At the r2SCAN+rVV10 level, BeHgSn2As4 (#121) shows a κL along the highest-κ direction at 300 K (r2SCAN, BTE) of 6.72 W m-1 K-1 and a gain in phonon thermal conductivity at 300 K on removing isotope scattering (r2SCAN with a dispersion correction) of 2.6 %. According to Boltzmann equation in r2SCAN, Sm2TlTe (#63) (remark: without scattering by electrons; metallic, and in good metals electrons carry most of the heat; the lattice part leaves out scattering by electrons, so may be too high) has a ratio of maximum to minimum directional lattice thermal conductivity at 300 K from the Boltzmann transport equation with the r2SCAN functional of 2.24, a κ_lat along the lowest-conductivity axis (T = 300 K, r²SCAN) of 3.34 W m-1 K-1 and an orientation-averaged phonon thermal conductivity at 300 K from r²SCAN Boltzmann transport calculations of 5.99 W m-1 K-1. According to DFT (r2SCAN), Cu3AsSe4 (I-42m) has a line resistivity at 8 nm linewidth and 300 K (square cross-section, r2SCAN with any spin-orbit coupling correction) of 125.7 μΩ·cm, a Drude relaxation time at 300 K (r2SCAN, with any spin-orbit correction) of 20.0 fs, a resistivity due to phonon scattering at 77 K, calculated with Ziman's formula of 13.04 μΩ·cm, a r2SCAN plasma energy including any spin-orbit correction of 1.87 eV, a temperature coefficient of the phonon-limited resistivity at 300 K (r2SCAN, with any spin-orbit correction) of 0.352 % per K and a maximum-to-minimum directional resistivity ratio from r2SCAN with any spin-orbit coupling correction of 1.23. At the DFT (r2SCAN) level, the TcFe6Si (011) surface (#65) shows a surface formation energy of 2.36 J/m2. At the r2SCAN+U level, La4MgMo2O12 (#12) shows a net magnetization of 0.00 μB per atom. According to hybrid DFT (HSE06), CsYHgSe3 (#63) has a computed minimum direct band gap of 2.33 eV, a volumetric mass density of 5.66 g cm⁻³ and a decomposition energy (negative if stable) of -11 meV atom⁻¹. As measured, CsYHgSe3 (Cmcm) has a band gap of 2.54 eV (single crystal, (001) face, single-crystal optical absorption) and a density of 5.954 g/cm³ (orthorhombic, single crystal, 153 K, calculated from X-ray cell). According to Boltzmann equation in r2SCAN+rVV10, SiTeS (#2) (temperature: 300) (remark: relaxed again to a c axis 13% shorter than its try's) has an orientation-averaged phonon thermal conductivity at 300 K from r²SCAN Boltzmann transport calculations of 3.19 W m-1 K-1, a smallest eigenvalue of the κL tensor at 300 K (r2SCAN-BTE) of 0.81 W m-1 K-1, a ratio of maximum to minimum directional lattice thermal conductivity at 300 K from the Boltzmann transport equation with the r2SCAN functional of 9.29, a r2SCAN BTE mode-averaged phonon linewidth normalized by frequency at 300 K of 1.77 % and a wave-like tunneling fraction of the lattice thermal conductivity at 300 K from the Boltzmann transport equation with r2SCAN of 1.38 %. According to r2SCAN+D4 with independent particles and HSE06's gap, at long wavelengths, Sb3AsTe6 (#8) has a long-wavelength birefringence in the independent-particle approximation of 0.860 and a static refractive index in the independent-particle approximation of 6.20. According to AMSET without the carriers' screening of phonons (r2SCAN's bands fitted to HSE06's, with spin-orbit coupling), CaZn2P2 (P-3m1) has a polar optical phonon (POP) fraction of intrinsic electron scattering at 600 K of 91 %, an n-type power factor anisotropy at 600 K (AMSET, best-axis peak over worst-axis value at the same doping) of 9.8, a maximum n-type power factor along the best axis at 600 K (AMSET) of 40.7 μW/(cm K²), a σ (AMSET, ne = 10¹⁹ cm⁻³, T = 600 K) of 63 S/cm and an AMSET carrier mobility at an n-type doping level of 10¹⁹ cm⁻³ and T = 600 K of 39 cm²/(V s). At the r2SCAN+rVV10 level, Dy4Hg5Zn2 (#10) shows a formation energy per atom of -0.48 eV per atom. At the DFT (r2SCAN) level, CuMg2InSe4 (#8) shows a modulus of rigidity (G) of 19 GPa and an elastic modulus of 51 GPa. At the r2SCAN+rVV10 level, BaSn3O4 (#190) shows a formation energy per atom of -1.92 eV per atom. According to DFT (r2SCAN), Cr3B4 (#71) has a bulk modulus B of 215 GPa. According to r2SCAN+U, Ba2Cu7(AsO4)6 (#2) has a formation energy per atom of -1.51 eV per atom. According to r2SCAN+rVV10, ordered Cd0.5Zn0.5Te0.25S0.75 (#5) has a net magnetization of 0.00 μB per atom. According to DFT-PBEsol, the (150) surface of SrNiIn4 (Cmcm) (no spin) has a surface formation energy of 0.84 J/m2.